Calculated properties

The neutral point defect Bi<sub>Sb</sub> in a sheet of Bi<sub>4</sub>Sb<sub>2</sub>Te<sub>9</sub> (30-atom cell) was studied in r2SCAN+D4, where its E<sub>vac</sub> − E<sub>CBM</sub> equals 4.33 eV.
The point defect Sn<sub>Si</sub> (site 2 of 4) in Ni<sub>3</sub>PtSi<sub>4</sub> (#26) (12.5% Sn) was studied in DFT (PBE), where its unit-cell edge length a equals 3.442 Å, its unit cell dimension b equals 11.63 Å, its c lattice constant equals 5.434 Å, its average distance from the dopant site to its 8 nearest neighbors equals 2.675 Å and its ΔV/V (per-atom volumes) equals 4.676 %.
Within DFT (PBE), SrLi<sub>4</sub>B<sub>2</sub>O<sub>6</sub> (#136) is found to have a ΔH<sub>f</sub> of -2.45 eV/atom.
Ru4CoNiAl6 (Cmmm) was studied in DFT (PBEsol), where its total magnetic moment per atom equals 0.04 μB/atom.
Within DFT (PBEsol), ordered Mg<sub>0.5</sub>Cd<sub>0.5</sub>HfRe<sub>2</sub>Fe<sub>2</sub> (#1) is found to have an average DOS within approximately ±0.4 eV of the Fermi level of 0.907 states/eV per atom, a spin polarization ratio near the Fermi energy of -2.81 %, a largest atomic spin magnetic moment of 1.438 Bohr magnetons and a MgHfRe<sub>2</sub>Fe<sub>2</sub>–CdHfRe<sub>2</sub>Fe<sub>2</sub> mixing energy (Pm endmembers as reference) of -1.638 meV/atom.
Li substituting for Zn (site 3 of 3) in Mg3Zn3S5Se (P3m1) (1 in 9) was studied in r2SCAN meta-GGA, where its ΔE<sub>sub</sub> equals 0.53 eV.
barium disilicide (BaSi<sub>2</sub>) (#191) was studied in PET-MAD-S 1.6 (machine-learned potential), where its volume equals 25.0 Å^3/atom. Experimentally, BaSi2 (P6/mmm) has a volume of 26.87 Å³/atom (diffraction).
P substituting for B in hexagonal ReB2 (P63/mmc) (25% P) was studied in DFT (PBEsol), where its average DOS within approximately ±0.4 eV of the Fermi level equals 0.320 states/eV per atom.